We ran PET-OMAD-S (machine-learned potential) on the (010) surface of InGa2Al2As5 in Imm2 (6.1 Å film) and found that its surface energy is 0.69 J/m2. We ran PET-MAD-S 1.6 (machine-learned potential) on matlockite-type BaFI and found that its cell volume per atom is 29.2 Å3/atom. Measurements on it find a volume of 28.74 Å³/atom (diffraction).